GGA-PBEsol gives Nb3RuCN2 [Imm2, no. 44] a density of states within about 0.2 eV of the Fermi level of 0.519 states/eV per atom.
WC predicts that lead orthosilicate [I4/mmm, no. 139] (remark: doubtful: the cell is unstable against strain in DFT) has a bulk modulus of 101 GPa.
PET-MAD-S 1.6 (machine-learned potential) gives Rb2AuBr [Fm-3m, no. 225] a lowest optical phonon at the zone centre (negative if imaginary) of 55.71 cm⁻¹.
Experimentally, PbSe0.5Te0.5 (alloy, Fm-3m) has a band gap of 0.3 eV (300 K, optical gap). DD-PBE0 gives ordered PbSe0.5Te0.5 [C2/m, no. 12] a calculated band gap of 0.74 eV.